DFT results

Formula  Space group  Case  Theory  Volume per atom [Å3/atom]  measured
AlGa2InS6  R3  [11-20] axis strained uniaxially by -1.5%  PBE+D3  19.1  -
Al2CaHfO6  P4/mmm  -  PET-OMAD-S (machine-learned potential)  9.7  -
O4SnTi  I4_1md  -  rigid-ion Morse (force field)  11.2  -
HfSe8Sn2Zr  C2  -3% (010) biaxial strain  PET-MAD-S 1.6+D3(BJ) (machine-learned potential)  30.4  -
AlGaN2  P4/mmm  -  PET-OMAD-S (machine-learned potential)  8.9  -
pyrochlore AgO3Ta  -  +1.2% (110) biaxial strain  r²SCAN  14.3  unstrained AgO3Ta (R3c): volume = 12.10 Å³/atom (diffraction)
Ga2O3  P-3m1  -  PBEsol  10.7  Ga2O3 (C2/m): volume = 10.44 Å³/atom (273 K, diffraction)
CdSb  Pbca  -  SevenNet-0 (machine-learned potential)  30.4  volume = 28.46 Å³/atom (diffraction)
ilmenite LiNbO3  -  -2.25% (0001) biaxial strain  PET-OMAD-S (machine-learned potential)  10.6  unstrained LiNbO3 (R-3): volume = 11.26 Å³/atom (diffraction)
rutile GeO2  P4_2/mnm  -1% (100) biaxial strain  r²SCAN  9.3  unstrained GeO2 (P42/mnm): volume = 9.26 Å³/atom (diffraction)
AsGa5Sb4  Imm2  -  SevenNet-0+D3(BJ) (machine-learned potential)  27.4  -
InN2Sc  P4/mmm  -  LDA  11.5  -
GaIn3O6  R3  +2% (0001) biaxial strain  PET-OMat-S+D3(BJ) (machine-learned potential)  12.5  -
Ge2SSe  Pmn2_1  -  rev-vdW-DF2  22.2  -
γ-HTi  P4_2/mmc  -  PBE  10.0  -
LuMg  Pm-3m  -  LDA  23.6  volume = 25.33 Å³/atom (diffraction)